Calculated properties

[HSE06] CaVZnF6 (P312), +1.2% biaxial strain in the (0001) plane: a-axis lattice constant = 5.415 Å, unit-cell parameter c = 4.796 Å, ρ = 3.687 g/cc, average nearest-neighbor distance = 2.082 Å, distance from calcium to the closest atom in its first coordination shell = 2.300 Å, distance from calcium to the furthest atom in its first coordination sphere = 2.300 Å
[r2SCAN] lanthanum oxybromide (P4/nmm), at 1.5 GPa: a-axis lattice constant = 4.142 Å, unit-cell parameter c = 7.379 Å, ρ = 6.161 g/cc, average nearest-neighbor distance = 2.689 Å, distance from oxygen to the closest atom in its first coordination shell = 2.391 Å, distance from oxygen to the furthest atom in its first coordination sphere = 2.391 Å [observed: LaOBr (PbFCl type, P4/nmm) at ambient pressure: a = 4.14, c = 7.36 Å, density = 6.11 g/cm³ (X-ray density from lattice constants, X-ray diffraction)]
[r2SCAN] CdHgSe2 (Cm): a-axis lattice constant = 16.09 Å, lattice parameter b = 4.360 Å, unit-cell parameter c = 7.531 Å, ρ = 6.691 g/cc, average nearest-neighbor distance = 2.661 Å, lattice parameter β (conventional cell) = 117.8 deg
[HSE06] Sc2GaAlN4 (P4/mmm), +2.4% biaxial strain in the (001) plane: a-axis lattice constant = 3.142 Å, unit-cell parameter c = 8.565 Å, ρ = 4.766 g/cc, average nearest-neighbor distance = 2.118 Å, distance from nitrogen to the closest atom in its first coordination shell = 2.075 Å, distance from nitrogen to the furthest atom in its first coordination sphere = 2.222 Å
[r2SCAN] 3R-silver aluminate: a-axis lattice constant = 2.880 Å, unit-cell parameter c = 18.39 Å, ρ = 6.293 g/cc, average nearest-neighbor distance = 1.966 Å, distance from silver to the closest atom in its first coordination shell = 2.110 Å, distance from silver to the furthest atom in its first coordination sphere = 2.110 Å [observed: a = 2.89, c = 18.27 Å (3-layer polytype, powder)]
[r2SCAN] YNiHgGe2 (I-4m2), +0.75% biaxial strain in the (001) plane: a-axis lattice constant = 4.169 Å, unit-cell parameter c = 10.77 Å, ρ = 8.752 g/cc, average nearest-neighbor distance = 2.629 Å, distance from mercury to the closest atom in its first coordination shell = 2.558 Å, distance from mercury to the furthest atom in its first coordination sphere = 2.558 Å
[PBEsol] MgLa2FeO6 (R-3): a-axis lattice constant = 5.464 Å, unit-cell parameter c = 13.09 Å, ρ = 6.680 g/cc, average nearest-neighbor distance = 1.994 Å
[r2SCAN] GaAl4P2As3 (I-4m2), -0.75% uniaxial strain along [110]: a-axis lattice constant = 3.944 Å, unit-cell parameter c = 28.03 Å, ρ = 3.536 g/cc, average nearest-neighbor distance = 2.414 Å, distance from gallium to the closest atom in its first coordination shell = 2.388 Å, distance from gallium to the furthest atom in its first coordination sphere = 2.388 Å
[r2SCAN] MoPt2 (Immm), -1.5% uniaxial strain along [100]: a-axis lattice constant = 2.718 Å, lattice parameter b = 3.985 Å, unit-cell parameter c = 8.310 Å, ρ = 17.93 g/cc, average nearest-neighbor distance = 2.717 Å, distance from molybdenum to the closest atom in its first coordination shell = 2.718 Å [observed: MoPt2 (Immm): a = 2.748, b = 3.915, c = 8.238 Å (diffraction, on the paper's own axes)]
[r2SCAN] Ba2ScO3 (Immm), -0.75% uniaxial strain along [001]: a-axis lattice constant = 3.860 Å, lattice parameter b = 4.191 Å, unit-cell parameter c = 13.65 Å, ρ = 5.529 g/cc, average nearest-neighbor distance = 2.287 Å, distance from barium to the closest atom in its first coordination shell = 2.684 Å
[HSE06] MgAg2SiTe4 (I-42m): a-axis lattice constant = 6.292 Å, unit-cell parameter c = 12.70 Å, ρ = 5.143 g/cc, average nearest-neighbor distance = 2.634 Å, distance from silver to the closest atom in its first coordination shell = 2.788 Å, distance from silver to the furthest atom in its first coordination sphere = 2.788 Å
[r2SCAN] HfRuCuSi2 (I-4m2): a-axis lattice constant = 3.745 Å, unit-cell parameter c = 10.35 Å, ρ = 9.139 g/cc, average nearest-neighbor distance = 2.440 Å, distance from hafnium to the closest atom in its first coordination shell = 2.886 Å, distance from hafnium to the furthest atom in its first coordination sphere = 3.193 Å
[r2SCAN] MgZn2F6 (P-31m), at 16 GPa: a-axis lattice constant = 4.963 Å, unit-cell parameter c = 4.156 Å, ρ = 5.040 g/cc, average nearest-neighbor distance = 1.936 Å, distance from fluorine to the closest atom in its first coordination shell = 1.926 Å, distance from fluorine to the furthest atom in its first coordination sphere = 1.972 Å
[r2SCAN] AlIn3SnO8 (Cm) (remark: doubtful: two programs disagree under PBEsol): a-axis lattice constant = 12.98 Å
[r2SCAN+D3(BJ)] W2MoS6 (Cm), -1.2% biaxial strain in the (001) plane: a-axis lattice constant = 12.34 Å, lattice parameter b = 3.132 Å, unit-cell parameter c = 9.558 Å, ρ = 6.893 g/cc, average nearest-neighbor distance = 2.395 Å, distance from sulfur to the closest atom in its first coordination shell = 2.394 Å
[r2SCAN] Ta3Nb5Pt2 (Amm2): a-axis lattice constant = 3.531 Å, lattice parameter b = 4.382 Å, unit-cell parameter c = 22.51 Å, ρ = 13.33 g/cc, average nearest-neighbor distance = 2.776 Å, distance from platinum to the closest atom in its first coordination shell = 2.737 Å